r²SCAN0 predicts that spinel WNa2O4 has a computed Eg of 7.99 eV.
BLYP gives Mo10K3O30 in C2/m a net magnetization of 0.00 Bohr magnetons per atom.
r²SCAN0 predicts that russellite WBi2O6 has an E_form of -1.75 eV/atom. Measurements on it find a formation enthalpy of -1441 kJ/mol, or -1.659 eV/atom (oxide-melt solution calorimetry).
revTPSS gives YCsTe3O8 in R-3 an E_form of -1.72 eV/atom.